{"formula": "LaRhNiAl₂", "sg": "No. 129", "xc": "HSE06", "electronic DOS in a window of about ±0.2 eV centered on the Fermi energy [states/eV per atom]": 0.455}
{"formula": "CaFe₄Sb₁₂ skutterudite", "case": "Cd-on-Sb substitution, sublattice concentration 1/24", "xc": "LDA", "remark": "doubtful: the result may owe much to the strain of another method's geometry", "spin polarisation of the electronic states near the Fermi level [%]": -38.94, "total magnetization of the cell [μ_B]": 4.791, "highest spin moment of any atom [μ_B]": 1.211}
{"formula": "Cr2Ti3NbN6", "sg": "P3m1", "case": "neutral O interstitial, 48-atom cell", "xc": "r2SCAN", "electronic DOS in a window of about ±0.4 eV centered on the Fermi energy [states/eV per atom]": 0.336, "spin polarisation of the electronic states near the Fermi level [%]": -3.28, "total magnetization of the cell [μ_B]": 20.62, "highest spin moment of any atom [μ_B]": 2.438}
{"formula": "Pt₃TeS₃Se₂", "sg": "No. 156", "case": "neutral F in an interstitial position, 36-atom supercell, elemental reference states", "xc": "r²SCAN+D3(BJ)", "E_form [eV]": -1.39}
{"formula": "yttrium disulfide", "sg": "No. 12", "xc": "HISS+SOC", "theoretical smallest direct gap [eV]": 3.623, "direction-averaged hole mass m_h (harmonic mean) [m_0]": 0.992}
{"formula": "Mn₂Ga₅", "sg": "No. 127", "case": "Ti-on-Mn substitution, sublattice concentration 1/12", "xc": "PBEsol", "a [Å]": 8.694, "unit cell dimension c [Å]": 2.657, "doped-site bond distance d_avg, averaged over the 12 nearest neighbours [Å]": 2.668, "change in average atomic volume [%]": 1.331}
{"formula": "Zr₈Cu", "sg": "No. 139", "case": "(100) surface, 18.9 Å thin film", "xc": "PBEsol", "electronic DOS in a window of about ±0.2 eV centered on the Fermi energy [states/eV per atom]": 1.290}
{"formula": "CdSiN2", "sg": "I-42d", "case": "(110) surface, 10.1 Å film", "xc": "HISS+SOC", "theoretical smallest direct gap [eV]": 3.434}
{"formula": "Ca₄SnO₅", "sg": "No. 79", "xc": "DD-r²SCANH", "theoretical band gap [eV]": 3.54}
{"formula": "ZrSHBr", "case": "neutral S antisite on the Br site in a sheet, supercell of 48 atoms", "xc": "r²SCAN+rVV10", "total magnetization of the cell [μ_B]": 1, "highest spin moment of any atom [μ_B]": 0.063}
{"formula": "YMn6Ge6", "sg": "P6/mmm", "xc": "AM05", "electronic DOS in a window of about ±0.4 eV centered on the Fermi energy [states/eV per atom]": 0.597, "spin polarisation of the electronic states near the Fermi level [%]": 15.78, "highest spin moment of any atom [μ_B]": 1.922, "expt.": "ordered moment 1.98 μB (for Mn, 2 K, neutron diffraction)"}
{"formula": "ordered SrNiSn₀.₅Si₀.₂₅Ge₁.₂₅", "sg": "No. 8", "xc": "PBEsol", "cell volume per atom [A^3/atom]": 20.2}
{"formula": "FrPbSb", "sg": "No. 12", "case": "(010) surface, 9.2 Å thin film", "xc": "HISS", "theoretical band gap [eV]": 0.17}
{"formula": "MgAgCu2", "sg": "I4/mmm", "xc": "HSE06", "electronic DOS in a window of about ±0.2 eV centered on the Fermi energy [states/eV per atom]": 0.240, "Fermi velocity averaged over the Fermi surface [10⁵ m/s]": 14.38}
{"formula": "Ta₂VO₆", "sg": "No. 162", "case": "(112̄0) surface, 10.3 Å thin film", "xc": "r2SCAN", "EA [eV]": 4.09}
{"formula": "Pt₇ZnCu", "sg": "No. 149", "xc": "SOGGA11", "theoretical band gap [eV]": 0.00}
{"formula": "In7AlAs5Sb3", "sg": "Pm", "case": "neutral In vacancy (site 7 of 7), 32-atom cell", "xc": "r2SCAN", "theoretical E_LUMO − E_HOMO [eV]": 0.000}
{"formula": "Ba₃SrFe₂O₉", "sg": "No. 164", "xc": "optB88-vdW", "remark": "not the ground state", "highest spin moment of any atom [μ_B]": 2.248}
{"formula": "Sr₂AgZn₄Ga₃", "sg": "No. 21", "xc": "r2SCAN", "electronic DOS in a window of about ±0.4 eV centered on the Fermi energy [states/eV per atom]": 0.396}
{"formula": "Hf₄GaGeC₂", "sg": "No. 187", "case": "F-on-C substitution, sublattice concentration 1/8", "xc": "BEEF-vdW", "electronic DOS in a window of about ±0.4 eV centered on the Fermi energy [states/eV per atom]": 0.355}
{"formula": "2H-silver aluminium oxide", "case": "Au-on-Ag substitution, sublattice concentration 1/8", "xc": "GW (G0W0 from r²SCAN)", "theoretical maximum bandgap in the neighbourhood of the Fermi energy [eV]": 2.537, "theoretical E_LUMO − E_HOMO [eV]": 2.537, "expt.": "undoped AgAlO2 (Pna21): band gap 2.8 eV (powder)"}
{"formula": "calcium wolframate", "sg": "No. 88", "case": "Au-on-W substitution, sublattice concentration 1/8", "xc": "HSE06", "theoretical maximum bandgap in the neighbourhood of the Fermi energy [eV]": 1.322, "theoretical E_LUMO − E_HOMO [eV]": 0.877, "total magnetization of the cell [μ_B]": 3, "highest spin moment of any atom [μ_B]": 0.590}
{"formula": "TaSi₆C₇", "sg": "No. 160", "xc": "r2SCAN", "formation enthalpy [eV per atom]": -0.23}
{"formula": "MgGeSb2", "sg": "P3m1", "case": "(11-20) surface, 4.4 Å film", "xc": "PBEsol", "surface energy [J m-2]": 0.32}
{"formula": "ScZrIr₂", "sg": "No. 123", "xc": "optB88-vdW", "electronic DOS in a window of about ±0.4 eV centered on the Fermi energy [states/eV per atom]": 0.638}
{"formula": "Cs₂PoI₆", "sg": "No. 225", "case": "(111) surface, 6.8 Å thin film", "xc": "TM", "VBM depth below vacuum [eV]": 5.88}
{"formula": "TiCuAl", "sg": "No. 187", "xc": "HISS", "electronic DOS in a window of about ±0.4 eV centered on the Fermi energy [states/eV per atom]": 0.482}
{"formula": "MgCo₄Ga₃", "sg": "No. 166", "case": "(112̄0) surface, 6.1 Å thin film", "xc": "r2SCAN", "magnetic moment per atom [μB/atom]": 0.61}
{"formula": "Ge3Sb2Se3Te3", "sg": "P1", "case": "neutral O interstitial, 33-atom cell", "xc": "optB86b-vdW", "electronic DOS in a window of about ±0.4 eV centered on the Fermi energy [states/eV per atom]": 0.293}
{"formula": "ordered TaNbSe₁.₅S₁.₅", "sg": "No. 6", "xc": "HSE06", "theoretical band gap [eV]": 0.00}
{"formula": "LaNiCu₂", "sg": "No. 2", "case": "(001) surface, 18.0 Å thin film", "xc": "r2SCAN", "surface energy [J m-2]": 1.21}
{"formula": "Ti₃Ta₄SiC₄", "sg": "No. 156", "case": "neutral Ti vacancy (site 2 of 3), supercell of 48 atoms", "xc": "optPBE-vdW", "electronic DOS in a window of about ±0.4 eV centered on the Fermi energy [states/eV per atom]": 0.490}